Formula, Space group, Functional, Result, experiment
bismuth copper oxytelluride, P4/nmm, r2SCAN+rVV10, net magnetic moment 0.00 μB/atom, -
cesium aluminum sulfate, P-3m1, HSE, computed least direct gap 7.57 eV, -
RuMgLaSrO6, R3, r²SCAN, density 6.09 g/cm³; energy above competing phases -18 meV/atom; cohesive energy 5.76 eV/atom, -
LiMnWF6, P-421m, r2SCAN+U, computed least direct gap 3.60 eV, -
Ta4NiBe, I422, r²SCAN, density 14.54 g/cm³; energy above competing phases 21 meV/atom; cohesive energy 6.91 eV/atom; states at Fermi level 0.68 per eV per atom, -
Cu9Li5S9, P3m1, r²SCAN, net magnetic moment 0.00 μB/atom, -
Ta2BC, Cmcm, r²SCAN, density 14.11 g/cm³; energy above competing phases 46 meV/atom; cohesive energy 8.17 eV/atom; states at Fermi level 0.33 per eV per atom, -
Sn2V3Se2, C2, r²SCAN, formation energy -0.41 eV/atom, -
half-Heusler NiYSb, -, r²SCAN, volume 21.1 Å³/atom, volume 20.96 Å³/atom (diffraction)
Zr8O, Fm-3m, r²SCAN, formation energy -0.61 eV/atom, -
rubidium tetrachloroferrate(III), P21, r2SCAN+U+rVV10, volume 28.8 Å³/atom, "RbFeCl4 (Pnma): volume 31.08 Å³/atom (293 K, diffraction)"
CrTiGeC, P63mc, r²SCAN, largest atomic moment 1.97 μB; magnetisation 0.00 T; size of the spin polarisation at Fermi level 0.0 %; lead of parallel spins over the best other order -36 meV per magnetic atom, -